formula & space group & system & functional & remark & result & expt. \\
\hline
NdNiGa2 & Cmmm & - & r2SCAN+rVV10 & - & average volume per atom 18.6 Å^3/atom & volume 19.02 Å³/atom (diffraction) \\
Mn2Co3Al & Cmmm & - & r2SCAN & - & average volume per atom 11.4 Å^3/atom & - \\
RuNbO4(1 1 0) slab & I4_1md & - & r2SCAN & - & surface energy 1.38 J/m2 & - \\
Ca3Mg4In4 & Immm & - & r2SCAN & - & 300 K resistivity of 8-nm-wide square nanowires from r2SCAN, corrected for spin-orbit interaction where applicable 38.5 μΩ cm; Drude relaxation time at 300 K 10.3 fs; phonon-limited resistivity at 77 K from the Ziman formula (r2SCAN, including any spin-orbit correction) 6.61 μΩ cm; unscreened plasma frequency ωp from the r²SCAN functional 3.79 eV; relative increase in electron-phonon resistivity with temperature at 300 K in r²SCAN (spin-orbit correction included, if any) 0.349 % per K; ρ_max/ρ_min over directions (r2SCAN, SOC-corrected where applicable) 1.59 & - \\
Pt2AuZn4 & Cmmm & - & r2SCAN & - & average volume per atom 15.8 Å^3/atom & - \\
Fe7Rh & Im-3m & - & r2SCAN & - & density 8.43 g/cc; energy above the lowest-energy combination of other phases 7 meV atom⁻¹; cohesive energy per atom 4.84 eV atom⁻¹; total DOS at the Fermi energy 0.75 per eV per atom & - \\
CaAl2Si6O16 & P1 & - & r2SCAN & - & mean linear thermal expansion coefficient at 300 K within the full quasi-harmonic approximation (r2SCAN) 0.5 ppm/K; degree of cancellation of the positive thermal expansivity contribution by negative-γ phonon modes at T = 300 K (r2SCAN meta-GGA) 84 % & - \\
Fe14CoGa & Cmmm & - & r2SCAN & - & E_f -0.06 eV atom⁻¹ & - \\
Ca2Al2O5 & Ima2 & - & HSE06 & - & computed band gap Eg 5.33 eV & - \\
CuPdS2 & C2/m & - & r2SCAN & - & modulus of rigidity 22 GPa; Young's modulus 58 GPa & - \\
CuZn2AlTe4 & I-42m & - & HSE06+D3 & - & magnetic moment per atom 0.00 μB/atom & - \\
Sc3Zr2N4(0001) slab & R-3m & - & r2SCAN & - & WF 4.44 eV & - \\
CuAlGeS4 & I-4 & - & HSE06 & - & computed minimum direct band gap 3.17 eV & - \\
MgCdO2 & R-3m & - & r2SCAN & - & highest principal lattice thermal conductivity (LTC) at 300 K from an r2SCAN phonon BTE calculation 9.04 W/mK; lattice thermal conductivity enhancement on isotopic purification at 300 K (r2SCAN) 2.71 % & - \\
CuPtTe4 & P2/m & - & r2SCAN+rVV10 & - & computed band gap Eg 0.00 eV & - \\
MgNi4O8 & R-3m & temperature: 300, mass of: Mg, mass: 137.0 & Boltzmann equation in r2SCAN+U, with Mg's mass set to 137 & without scattering by spins & orientation-averaged phonon thermal conductivity at 300 K from the Boltzmann transport equation using r²SCAN+U and a modified mass for one element 19.34 W/mK; phonon thermal conductivity κph in the best heat-conducting direction at 300 K with the mass of one atomic species altered (Boltzmann transport, r2SCAN with a Hubbard U correction) 24.93 W/mK; lowest directional κL at 300 K (r2SCAN+U, phonon BTE, one element's mass altered) 8.16 W/mK; max/min anisotropy of κ_lat at 300 K from the r2SCAN+U phonon BTE with mass substitution on one element 3.06; average isotopically pure lattice thermal conductivity at 300 K (BTE, r2SCAN+U, atomic mass of one element modified) 20.63 W/mK; lattice thermal conductivity along the a axis at 300 K from the Boltzmann transport equation using r²SCAN+U, with the mass of one element altered 24.93 W/mK & - \\
CaO3 & Aea2 & - & Boltzmann equation in r2SCAN+U+rVV10 & - & off-diagonal share of the phonon thermal conductivity at 300 K in an r2SCAN+U BTE calculation 13.22 %; smallest principal value of the lattice thermal conductivity tensor at 300 K from the Boltzmann transport equation with r²SCAN+U 2.80 W/mK; κ_lat anisotropy ratio (max/min) at 300 K from BTE calculations using r2SCAN with a Hubbard U correction 1.18; mean fractional linewidth ⟨Γ/ω⟩ at T = 300 K from the r2SCAN+U phonon Boltzmann equation 5.66 %; average lattice thermal conductivity at 300 K (dispersion-corrected r2SCAN+U) 3.12 W/mK & - \\
Ba2Sn2Bi & Cmmm & - & r2SCAN+rVV10 & - & computed band gap Eg 0.00 eV & - \\
Ca2ZnN2 & I4/mmm & - & r2SCAN & - & Debye sound velocity 4.04 km s⁻¹; maximum sound velocity over all directions 8.17 km s⁻¹; slowest speed of sound in any crystal direction 2.87 km s⁻¹; polycrystalline specific acoustic impedance ρv_L 23.6 MRayl; amorphous limit of the lattice thermal conductivity at 300 K from the Cahill model 1.04 W/mK & - \\
Sc4NiIr2 & R-3m & - & r2SCAN & - & computed band gap Eg 0.00 eV & - \\
Sc3Ni4Ge2Si2 & Immm & - & r2SCAN & - & E_f -0.78 eV atom⁻¹ & - \\
WRh5 & Cmcm & - & r2SCAN & - & magnetic moment per atom 0.00 μB/atom & - \\
GaAlBr4 & Pnna & - & a calculation of effective masses (r2SCAN on HSE06's structure, without spin-orbit coupling) & - & energy separation between the highest and second-highest valence bands at the VBM k-point 0.16 eV & - \\
Sr2MnZn2As2O2 & I4/mmm & - & r2SCAN & - & E_f -1.57 eV atom⁻¹ & - \\
Y5Al2O2 & Imma & - & phonons alone in r2SCAN, at 300 K & - & electron λ_mfp (300 K, r2SCAN, any SOC correction applied) 3.0 nm; phonon-limited electrical resistivity at 300 K 124.19 μΩ cm & - \\
MnCr2Se4 & C2/m & - & r2SCAN & - & modulus of rigidity 36 GPa; Young's modulus 91 GPa & - \\
La3O3Se & R-3 & gap: G0W0, wavelength: 193, period: 100, width: 30, height: 150 & Meep, on r2SCAN+rVV10 with the gap of G0W0@r2SCAN & - & polarization extinction ratio (PER) of the wire grid at 193 nm 38.1 dB; pass-axis transmittance of the wire grid at 193 nm 25 % & - \\
Sc2CoZn & Fm-3m & double counting: fixed, bands: r2scan, kelvin: 600 & r2SCAN+DMFT at 600 K with a fixed double counting & - & sensitivity of the electrical resistivity to a factor-of-ten decrease in the assumed scattering rate 82 % & - \\
Mg2Al2Te2Se3 & P-3m1 & - & PBEsol, with HSE06's band energies & - & percentage of hole resistivity due to acoustic phonon scattering (rounded to the nearest 5%) 0.00 %; hole transport lifetime τtr 11 fs; hole mobility μh along the tetragonal, trigonal or hexagonal c axis 1 cm2/V·s; hole mobility along the highest-mobility axis (full matrix elements) 29 cm2/V·s; magnitude of the Seebeck coefficient at a hole concentration of 10¹⁸ cm⁻³ in that model 420 μV/K; hole DOS effective mass from the HSE06 band structure 0.96 mₑ & - \\
MgGaTi(PO4)3 & R3c & - & r2SCAN+U, quasi-harmonic to first order & - & average linear thermal expansion coefficient at 300 K (r2SCAN+U) 3.4 ppm/K; r²SCAN+U average coefficient of linear thermal expansion between 300 and 1000 K 4.8 ppm/K; average Grüneisen parameter at 300 K (r2SCAN+U) 0.62; αK_T at 300 K from r²SCAN+U 1.39 MPa/K; thermal expansion coefficient along the a axis at 300 K (r2SCAN+U) 0.5 ppm/K; b-axis thermal expansion coefficient at 300 K (r2SCAN+U) 0.5 ppm/K & - \\
Y2NiIn2Sn4(1 3 0) slab & Cmmm & NM calculation & r2SCAN & - & WF 4.22 eV & - \\
ScZr2N3 & Immm & - & isotropic Eliashberg theory in PBEsol & - & isotropic Migdal–Eliashberg critical temperature 2.0 K & - \\